Computed values

We ran SCAN+rVV10 on TlSnSbBr6 [P312, trigonal] and found that its electron band mass is 0.53 m₀.

When BaV5O8 [P4/m, tetragonal] (on the lattice of BaNb5O8) is calculated with r²SCAN, the average nearest-neighbor distance is 1.966 Å and the mean distance between the V site and its first-shell neighbors is 2.058 Å.

When ScInAlN3 [P3m1, trigonal] (+1.2% uniaxial strain along [0001]) is calculated with GGA-PBEsol, the volume is 13.4 Å³/atom.

We ran r2SCAN+D3(BJ) on Ge3Cl8 [F-43c, cubic] (at 6 GPa) and found that its calculated minimum direct band gap is 4.270 eV.

We ran MACE-MPA-0 (machine-learned potential) on Nb3PbO6 [P6322, hexagonal] (remark: without LO-TO splitting) and found that its ω_max(Γ) is 570 cm⁻¹.

We ran HSE on HfZrSnO6 [P3m1, trigonal] and found that its calculated electronic band gap is 4.17 eV.

We ran MACE-MPA-0 (machine-learned potential) on Ca2Sc3S6 [C2/m, monoclinic] and found that its B0 is 59 GPa.

We ran rVV10 on C10H12O8 [P-1, triclinic] (at 6 GPa) and found that its wavenumber of the lowest-lying optical phonon at the Brillouin zone centre (negative if imaginary) is 83.04 cm⁻¹.

When Sc2IrNi2Pt [C2/c] is calculated with GGA-PBEsol, the volume is 14.9 Å³/atom.

We ran MACE-MPA-0 (machine-learned potential) on CdY2GaO [P4/mmm, tetragonal] and found that its formation enthalpy is -1.20 eV per atom.

We ran DSH on SrGeF [R-3m, rhombohedral] (+6.75% shear strain between [1-100] and [11-20]) and found that its calculated minimum direct band gap is 1.022 eV.

We ran optB88-vdW on RbZnP [P-6m2] and found that its B0 is 48 GPa.

When Pd2Pt3Ni2 [I4mm] is calculated with EAM (force field), the G_VRH is 58.61 GPa, the Hill-averaged Young's modulus is 161.2 GPa, the stiffness matrix element C11 is 312.8 GPa, the stiffness matrix element C12 is 163.7 GPa, the stiffness matrix element C13 is 192.2 GPa and the stiffness matrix element C33 is 229.6 GPa.

When silyl chloride [Cmc21, orthorhombic] is calculated with rVV10, the formation enthalpy is -0.38 eV per atom.

We ran GGA-PBEsol on FeNi5 [C2/m, monoclinic] and found that its lattice constant a is 10.71 Å, its lattice constant b is 2.459 Å, its unit-cell parameter c is 4.924 Å, its ρ is 9.191 g/cm^3, its average nearest-neighbor distance is 2.447 Å and its β (conventional cell) is 103.3 °.

We ran HSE06+D3(BJ) on CuO2F [C2221, orthorhombic] (-3% biaxial strain in the (001) plane, other dimensions held) (remark: doubtful) and found that its calculated electronic band gap is 0.30 eV.

We ran PET-OMAD-S (machine-learned potential) on Ga2Al2B3As7 [R3m] (-1.5% biaxial strain in the (0001) plane) and found that its volume is 18.3 Å³/atom.

When CaYFe2O5 [P4/mmm, tetragonal] is calculated with GGA-PBEsol, the wavenumber of the lowest-lying optical phonon at the Brillouin zone centre (negative if imaginary) is -77.85 cm⁻¹.

When Co2Rh2NiAg [Amm2] is calculated with BEEF-vdW (remark: doubtful: it includes the strain energy of another functional's geometry), the formation enthalpy is 0.24 eV per atom.

We ran GGA-PBEsol on Na2FeRuO6 [R-3, rhombohedral] and found that its volume is 10.1 Å³/atom.

We ran r²SCAN on Rh8Ge [I4/mmm, tetragonal] (-1.5% biaxial strain in the (110) plane) and found that its DOS near EF (about ±0.2 eV) is 1.385 states/eV per atom and its average in-plane stress (tensile positive) is -4.345 GPa.

When FeNi6Zn [P4/mmm, tetragonal] is calculated with WC (remark: doubtful: it includes the strain energy of another functional's geometry), the formation enthalpy is -0.12 eV per atom.

We ran rev-vdW-DF2 on Ge8SiC7 [P3m1, trigonal] and found that its formation enthalpy is 0.75 eV per atom.

When Y2AsSb [P-3m1] is calculated with PET-MAD-S 1.6 (machine-learned potential), the formation enthalpy is -1.54 eV per atom.

We ran PET-OMat-S (machine-learned potential) on β-lithium orthophosphate (-1% uniaxial strain along [100]) and found that its E(ε) − E(0) is 0.306 meV/atom and its uniaxial stress (+ tensile, − compressive) is -1.016 GPa.

When Cu6MoO8 [Pm-3, cubic] (-3.6% uniaxial strain along [110]) is calculated with GGA-PBEsol, the volume is 10.6 Å³/atom.

We ran HSE on Bi3PS3Te3 [Pm] and found that its calculated minimum direct band gap is 0.458 eV.

We ran GGA-PBEsol on CuAg7 [Fm-3m, cubic] (+2% biaxial strain in the (100) plane) and found that its DOS near EF (about ±0.2 eV) is 0.272 states/eV per atom, its E(ε) − E(0) is 7.730 meV/atom and its average in-plane stress (tensile positive) is 3.796 GPa.

We ran HSE on ordered Zn0.5Mg0.5Se [Pmc21, orthorhombic] and found that its ρ is 4.161 g/cm^3, its average nearest-neighbor distance is 2.495 Å, its lattice constant a is 4.114 Å, its lattice constant b is 7.152 Å, its unit-cell parameter c is 6.717 Å and its ⟨d⟩ from the Zn site to its 3 NNs is 2.477 Å.

We ran OFR2 on ReIr3 [P63/mmc, hexagonal] (remark: doubtful) and found that its DOS near EF (about ±0.2 eV) is 0.797 states/eV per atom.

We ran GGA-PBEsol on RbKS [Pnma, orthorhombic] and found that its polycrystalline transverse sound velocity is 1.929 km/s and its θD from elastic constants is 202.7 K.

When EuRh2 [Fd-3m] (-1.2% biaxial strain in the (001) plane) is calculated with MACE-MPA-0 (machine-learned potential), the volume is 18.5 Å³/atom. In the lab, unstrained EuRh2 (Fd-3m) shows a volume of 17.73 Å³/atom (diffraction).